Simulation summary

r²SCAN+U gives Lu2MnFeO6 [P21/c] a volume of 11.0 Å3/atom. DFT-r2SCAN gives LiLaO$_2$ [#14] a density of 5.64 g/cc, an energy relative to the most stable decomposition products of 10 meV per atom and a cohesive energy E$_c$ of 5.83 eV/atom. DFT-HSE06 predicts that Cs$_2$NiSnF$_6$ [#225] has a HSE06 band gap reduction on ferromagnetic spin alignment of 0.39 eV and an E$_g$ (HSE06, FM) of 4.23 eV. HSE06, of the electrons alone, at long wavelengths predicts that CsLuBiF$_7$ [#63] has a refractive index of 1.530 and a Δn of 0.017. r²SCAN+rVV10 predicts that NaFeS2 [R-3m] has a volume of 18.1 Å3/atom. Experiment gives NaFeS2 (I222) a volume of 22.84 Å³/atom (diffraction). DFT-r2SCAN predicts that Ni2OsIr3 [P4/mmm] (no spin) has a density of 18.82 g/cc, a cohesive energy E$_c$ of 6.42 eV/atom and a DOS at the Fermi level of 1.17 per eV per atom. DFT-r2SCAN predicts that Gd$_3$PdAg$_2$Al$_3$ [#189] has a magnetic moment of 2.61 μ_B/atom. DFT-PBE gives ZnPtF6 [R-3] a volume of 13.3 Å3/atom. Experiment gives it a volume of 12.37 Å³/atom (diffraction). DFT-r2SCAN predicts that Na$_4$FeBi$_4$As [#139] has a density of 6.62 g/cc, an energy relative to the most stable decomposition products of 47 meV per atom, a cohesive energy E$_c$ of 2.41 eV/atom and a DOS at the Fermi level of 0.35 per eV per atom. PBE0 gives Ba2ZrReO6 [Fm-3m] a calculated E$_g$ (direct) of 2.67 eV and a density of 7.73 g/cc. DFT-PBE predicts that chalcopyrite BeCN$_2$ has a bulk modulus of 314 GPa. DFT-PBE predicts that TbRu2Si2 [I4/mmm] (remark: 4f moments left out) has a magnetic moment of 0.00 μ_B/atom.